DFT results

| formula | space group | case | theory | remark | mean atomic volume [Å3/atom] | lab value |
|---|---|---|---|---|---|---|
| Co1 Fe1 P2 Sr1 | No. 119 | - | r²SCAN | - | 16.3 | - |
| Al2GeTe | I-42d | - | GGA-PBEsol | - | 26.6 | - |
| ordered YAl0.5Ga0.5O3 | No. 14 | - | HSE | - | 10.5 | - |
| Au1 O1 S1 Y1 | No. 166 | - | r²SCAN | - | 17.4 | - |
| rock salt HfC | No. 225 | - | HSE | - | 12.5 | - |
| Al2 As4 B1 Ga1 | No. 156 | - | PET-MAD-S 1.6 (machine-learned potential) | - | 20.6 | - |
| As1 Rb1 Zn1 | No. 194 | - | r²SCAN | - | 28.3 | - |
| Cu5 Ni1 Pt2 | No. 139 | - | PET-OMAD-S (machine-learned potential) | - | 12.2 | - |
| LaGaSe2 | P21 | at 2 GPa | AM05 | - | 23.3 | - |
| In3 Na1 P2 Se2 | No. 115 | - | GGA-PBEsol | - | 27.8 | - |
| W3Li2 | I4/mmm | - | HSE | - | 15.8 | - |
| Al1 Cu1 Ni2 | No. 69 | - | GGA-PBEsol | - | 11.2 | - |
| ordered Cd0.25Zn0.75Se | No. 215 | - | LDA | - | 23.5 | - |
| V2AlC MAX phase | - | +1.5% [1-100] uniaxial strain | optB88-vdW | - | 12.3 | - |
| ordered Hf0.75Ti0.25C | No. 65 | - | r²SCAN | - | 11.9 | - |
| Mn1 O1 | No. 36 | - | HSE | doubtful: it relaxed to a cell whose proportions differ from the given one's by over 8% | 13.2 | Mn1 O1 (Fm-3m): volume = 10.97 Å³/atom (diffraction) |